Calculated properties

| crystal | symmetry | system | method | remark | result | lab value |
|---|---|---|---|---|---|---|
| K2AgVS4 | Fddd, orthorhombic | - | rVV10 | - | volume 25.7 Å³/atom | volume 26.18 Å³/atom (diffraction) |
| hexagonal Mn5Si3 | - | - | vdW-DF-cx | - | lattice constant a 6.717 Å; lattice constant c 4.584 Å | a = 6.912, c = 4.812 Å |
| cubic BaTiO3 | - | - | optB88-vdW | - | bulk modulus 172 GPa | bulk modulus 200 GPa (cubic perovskite) |
| alpha-Al2O3 | - | - | LAK | - | longitudinal speed of sound 11.1 km/s; transverse speed of sound 6.55 km/s; Debye temperature 1054 K | longitudinal speed of sound 10.84 km/s (corundum), transverse speed of sound 6.24 km/s (sapphire, single crystal, average over crystal directions), Debye temperature 1030 K (corundum, from elastic constants, from room-temperature mean sound velocity) |
| spinel FeCr2O4 | - | - | PBE+D3 | D3 may have made this false | theoretical band gap 0.00 eV | FeCr2O4 (Fddd): band gap 2.5 eV (single crystal, 10 K, optical conductivity onset from reflectivity) |
| cubic Laves phase LuAl2 | - | - | r2SCAN+D4 | - | volume 18.9 Å³/atom | - |
| cubic Laves phase NbCo2 | - | - | r2SCAN0 | - | volume 13.9 Å³/atom | volume 12.95 Å³/atom (diffraction) |
| NaBaP3O9 | P2_12_12_1, orthorhombic | - | HSE06+D3 | - | formation energy -2.59 eV/atom | - |
| zinc-blende CdS | - | - | rev-vdW-DF2 | - | lattice constant a 5.879 Å | a = 5.82 Å (cubic, X-ray diffraction) |
| inverse spinel NiFe2O4 | Imma, orthorhombic | - | r2SCAN0 | - | magnetic moment 0.29 μB/atom | NiFe2O4 (inverse spinel, Fd-3m): saturation moment per atom 0.329 μB (0 K) |
| Bi2CdS4 | C2/m, monoclinic | at the r2SCAN+rVV10 geometry | B3LYP | - | theoretical band gap 2.37 eV | - |
| rock-salt CaTe | Fm-3m | - | DFT-PBE | - | theoretical least direct gap 2.63 eV | - |
| colquiriite LiCaAlF6 | - | - | DFT (r2SCAN) | - | volume 11.6 Å³/atom | volume 11.57 Å³/atom (diffraction) |
| inverse spinel MgFe2O4 | Imma, orthorhombic | - | HSE06+D3 | D3 may have made this false | bulk modulus 194 GPa | MgFe2O4 (alloy, Fd-3m): bulk modulus 176.3 GPa (ultrasonics at 300 MPa) |
| FeSi-type CoSi | - | - | AM05 | - | volume 10.5 Å³/atom | - |
| vacancy-ordered double perovskite Cs2TeBr6 | - | - | rVV10 | - | theoretical least direct gap 2.01 eV | - |
| GdAgGe | P-62m, hexagonal | - | hybrid DFT (HSE06) | in its own antiferromagnetic order | magnetic moment 0.00 μB/atom | - |
| ZnSO4·7H2O | P212121 | - | B3LYP | - | lattice constant a 6.829 Å; lattice constant b 12.048 Å; lattice constant c 12.261 Å | - |
| Ba3Er2P4S16 | Pbcn, orthorhombic | at the r2SCAN geometry | r2SCANh | 4f levels left out | theoretical least direct gap 3.40 eV | - |
| diopside (CaMgSi2O6) | C2/c | - | r2SCANh | - | formation energy -3.22 eV/atom | formation enthalpy -3203.2 kJ/mol, or -3.3199 eV/atom (diopside, 298 K) |
| tetragonal Na3PS4 | P-42_1c, tetragonal | - | DFT (LDA) | the highest of several in any direction | LO phonon at Γ 556 cm⁻¹ | - |
| CaWO4 | I4_1/a, tetragonal | - | vdW-DF-cx | without LO-TO splitting | highest zone-center phonon 904 cm-1 | highest zone-centre phonon 910 cm⁻¹ (spontaneous Raman) |
| CaF2-type CoSi2 | - | - | r2SCAN-L | - | lattice constant a 5.334 Å | a = 5.365 Å (cubic) |
| SrGeO3 | Pm-3m | - | HSEsol | - | elastic constant C33 362 GPa; elastic constant C44 169 GPa; elastic constant C66 169 GPa | - |